Task: estimate the PBEsol result for tetragonal Cl2 F2 K1 Ru1 (P4/mmm, No. 123).
Answer: volume 20.4 Å³ per atom

Task: estimate the PBEsol result for monoclinic As2 Ga5 P3 (C2, No. 5).
Answer: volume 21.1 Å³ per atom

Q: What does r2SCAN give for Cs3K2AgSb2 (R-3m) (-3.6% biaxial strain in the (10-10) plane)?
A: The volume is 39.8 Å³ per atom.

Task: estimate the TM result for tetragonal Ce1 Ni2 P2 (I4/mmm, No. 139).
Answer: volume 14.1 Å³ per atom

Q: What does SevenNet-l3i5 (machine-learned potential) give for Nb2SbO7F (Cmmm) (-3% biaxial strain in the (001) plane)?
A: The volume is 11.8 Å³ per atom.

Q: What does PET-OMAD-S (machine-learned potential) give for triclinic Ag2 Cd1 Ga2 S8 Zn3 (P1, No. 1) (pressure: 8 GPa)?
A: The volume is 18.9 Å³ per atom.

Q: What does LDA give for Pb2STe (P4/mmm)?
A: The volume is 29.4 Å³ per atom.

Q: What does PET-OMat-S (machine-learned potential) give for hexagonal Cr1 N4 V2 W1 (P-6m2, No. 187) (under uniaxial strain of +1.5% in the [0001] direction)?
A: The volume is 9.0 Å³ per atom.

Task: estimate the PBEsol result for rhombohedral Li3 S3 Ta1 Te1 (R3m, No. 160).
Answer: volume 28.6 Å³ per atom

Q: What does PBEsol give for AgCuAuI2Br2 (C2)?
A: The volume is 29.6 Å³ per atom.

Q: What does r2SCAN give for cubic Hf1 Ir2 Sc1 (Pm-3m, No. 221)?
A: The volume is 17.1 Å³ per atom.

Task: estimate the PET-MAD-S 1.6 (machine-learned potential) result for ZnGa2SnO6 (R3) (+3% uniaxial strain along [11-20]).
Answer: volume 10.6 Å³ per atom

Task: estimate the BEEF-vdW result for hexagonal Cs5 K1 P2 (P-6m2, No. 187).
Answer: volume 47.7 Å³ per atom

Q: What does r2SCAN give for cubic Cr1 Ga1 (Fd-3m, No. 227)?
A: The volume is 14.5 Å³ per atom.
In experiments on Cr1 Ga1 (R-3m), the volume is 13.78 Å³/atom (diffraction).

Task: estimate the r2SCAN result for tetragonal Mo4 V3 (I4/mmm, No. 139) ((110) in-plane biaxial strain of +1.5%).
Answer: volume 14.7 Å³ per atom

Q: What does r2SCAN give for triclinic Br6 Ga1 K1 (P1, No. 1) (under uniaxial strain of -3% in the [001] direction)?
A: The volume is 37.7 Å³ per atom.

Q: What does rev-vdW-DF2 give for O (I4/mmm) (at 2 GPa)?
A: The volume is 10.1 Å³ per atom.

Q: What does PBEsol give for tetragonal Ag1 In6 Sn1 (P4/mmm, No. 123)?
A: The volume is 24.2 Å³ per atom.

Task: estimate the HSE06 result for rhombohedral Ca1 O2 Sr1 (R-3m, No. 166) ((0001) in-plane biaxial strain of -2%).
Answer: volume 15.1 Å³ per atom

Task: estimate the HSE06+D3 result for triclinic C8H9NO (P-1, No. 2).
Answer: volume 9.1 Å³ per atom
In the lab, C8H9NO (P-1) shows a volume of 9.31 Å³/atom (153 K, diffraction).

Q: What does HSE12s give for Cu4AuSn (C2)?
A: The volume is 14.7 Å³ per atom.

Q: What does GFN1-xTB (tight binding) give for monoclinic C4 Ge5 Si7 (Pm, No. 6) (pressure: 10 GPa)?
A: The volume is 15.5 Å³ per atom.

Q: What does SevenNet-l3i5 (machine-learned potential) give for trigonal Ca3 O9 Sr1 Ta2 (P-3m1, No. 164)?
A: The volume is 15.4 Å³ per atom.

Task: estimate the HISS result for Ru2Ni3Al3Si2 (Amm2) (+3% biaxial strain in the (001) plane).
Answer: volume 12.2 Å³ per atom